Computed values

Experiment gives unstrained Ag3AsS3 (R3c) a smallest direct gap of 2.17 eV (optical absorption). WC predicts that proustite (Ag3AsS3) (uniaxially strained by +3% along [0001]) has a computed smallest direct gap of 1.323 eV.
DFT-PBEsol predicts that monoclinic Nb2TaAsO10 in Pm, monoclinic (at 2.5 GPa) has a computed smallest direct gap of 1.857 eV.
HSE06@PBE predicts that orthorhombic GeSi2O6 in C222, orthorhombic (uniaxially strained by -1% along [100]) has a computed smallest direct gap of 6.714 eV.
optB86b-vdW gives tetragonal PbGeSi14 in P-42m, tetragonal (remark: doubtful: the gap is so narrow that the bands may be crossed or inverted) a computed smallest direct gap of 0.078 eV.
PBE+D3 predicts that orthorhombic Al4P2AsSb in Pmm2, orthorhombic (uniaxially strained by -1% along [010]) has a computed smallest direct gap of 0.769 eV.
In the lab, AgI (F-43m) shows a band gap of 2.8 eV (zincblende). PBE+D3(BJ) gives zincblende AgI (initial structure: zinc blende) a computed smallest direct gap of 1.342 eV.
hybrid DFT (HSE06) gives cubic SnPbSr2O6 in Fm-3m, cubic a computed smallest direct gap of 1.363 eV.
HSE06@PBE gives orthorhombic TaAlO4 in Cmmm, orthorhombic (+1% isotropic strain within the (100) plane) a computed smallest direct gap of 3.805 eV.
hybrid DFT (HSE06) predicts that monoclinic HfSiO4 in C2, monoclinic has a computed smallest direct gap of 6.296 eV.
Measurements on unstrained ZnS (β, F-43m) find a band gap of 3.54 eV (300 K). DFT (LDA) predicts that 15R-ZnS in R3m (-2% biaxial strain in the (0001) plane) has a computed smallest direct gap of 1.776 eV.
HSE06@PBE gives Ni2In-type CaH2 in P63/mmc, hexagonal a computed smallest direct gap of 3.629 eV.
r²SCAN+D3(BJ) gives tetragonal B3P2As in I-4m2, tetragonal ([100] axis strained by +1%, remaining dimensions unchanged) a computed smallest direct gap of 1.185 eV.
DFT-PBE predicts that monoclinic ZnMg3O4 in Cm, monoclinic has a computed smallest direct gap of 2.521 eV.
hybrid DFT (HSE06) predicts that rhombohedral NbTaAg2O6 in R-3, rhombohedral has a computed smallest direct gap of 2.949 eV.
When unstrained BeO (P63mc) is measured, the band gap is 10.6 eV. HSE06@PBE gives wurtzite BeO in P63mc (+1% biaxial strain in the (0001) plane) a computed smallest direct gap of 9.282 eV.
hybrid DFT (HSE06) gives tetragonal BaSrH4 in P4/mmm, tetragonal a computed smallest direct gap of 1.937 eV.